DFT results

## AuAlSe$_{2}$ in P6$_{3}$/mmc
PBEsol+D3 results
harmonic mean of the directional hole effective masses: 0.478 m₀
c$_{11}$: 95.52 GPa
c$_{12}$: 36.13 GPa
c$_{13}$: 43.10 GPa
c$_{33}$: 296.8 GPa

## Hg$_{2}$AsF in R3m, 4 GPa
PBEsol results
density of states within about 0.2 eV of the Fermi energy: 0.193 states/eV per atom
average band velocity magnitude at E$_{F}$: 5.130 10⁵ m/s

## Pt$_{3}$TeSe$_{5}$ in P3m1, (0001) biaxial strain, ε = +0.8%
rev-vdW-DF2 results
strain energy: 1.417 meV per atom
average in-plane normal stress (+ tensile, − compressive): 1.290 GPa

## V3Re2C in P4132
PBE results
a-axis length: 6.740 angstrom

## ZrCrN$_{2}$ in P4/mmm
revPBE results
density of states within about 0.2 eV of the Fermi energy: 0.344 states/eV per atom
average band velocity magnitude at E$_{F}$: 5.883 10⁵ m/s
spin polarisation of the electronic states near the Fermi level: 17.71 %
maximum local spin moment: 2.639 μ_B

## Ta$_{2}$O$_{5}$ in Pmmn
HSE06@PBE results
calculated bandgap: 4.02 eV
experiment: Ta2O5 (phase not stated): band gap 3.9 eV

## Ca$_{2}$LuTaO$_{6}$ in P4/mmm
PBE results
lowest zone-centre optic mode frequency (negative when imaginary): -206.1 cm^-1

## IrCoGeSi in P2$_{1}$, (001) biaxial strain, ε = +3%
PBE results
a-axis length: 4.849 angstrom
lattice parameter b: 4.797 angstrom
unit-cell parameter c: 4.625 angstrom
ρ: 10.86 g/cm^3
average nearest-neighbor distance ⟨d$_{NN}$⟩: 2.381 angstrom
d$_{min}$(Si–first shell): 2.356 angstrom

## Cd$_{4}$Zn$_{3}$SeTe$_{6}$ in R3m
Stillinger-Weber (force field) results
lowest zone-centre optic mode frequency (negative when imaginary): 21.83 cm^-1

## 6H-ZnS in P6$_{3}$mc, initially P63mc, polymorph 2
PBE results
volume per atom: 20.2 Å3/atom
experiment: ZnS (8-layer polytype, P63mc): volume 19.71 Å³/atom (diffraction)

## galena (PbS) in Fm-3m
PBE results
Hill shear modulus: 30.28 GPa
Hill-averaged Young's modulus: 76.31 GPa
c$_{11}$: 125.4 GPa
c$_{12}$: 16.88 GPa
c$_{44}$: 20.05 GPa
experiment: shear modulus 33 GPa (cubic, polycrystal, 293 K, isotropic average from single-crystal data), Young's modulus 70.2 GPa (rock salt, ultrasonic sound velocity), C11 127 GPa (galena, single crystal, 298 K), C12 29.8 GPa (300 K), C44 23 GPa (300 K)

## Cr$_{2}$Mn$_{2}$C in P4/mmm
PBE results
volume per atom: 10.5 Å3/atom

## GaIn$_{2}$P$_{2}$As in P3m1
HSE06@PBE results
calculated smallest direct gap: 1.231 eV

## Li2NbBiO6 in R3, R3 order with 54% unlike pairs
SCAN results
remark: doubtful: it includes the strain energy of another functional's geometry
heat of formation: -1.90 eV/atom

## Li$_{2}$NbSbO$_{6}$ in R$\bar{3}$
HSE06@PBE results
calculated smallest direct gap: 4.930 eV

## tetragonal LaC2 in I4/mmm, +1.6% uniaxial strain along [001], other dimensions held
PBEsol results
average nearest-neighbor distance ⟨d$_{NN}$⟩: 1.755 angstrom
d$_{min}$(C–first shell): 1.298 angstrom
distance from carbon to the furthest atom in its first coordination sphere: 1.298 angstrom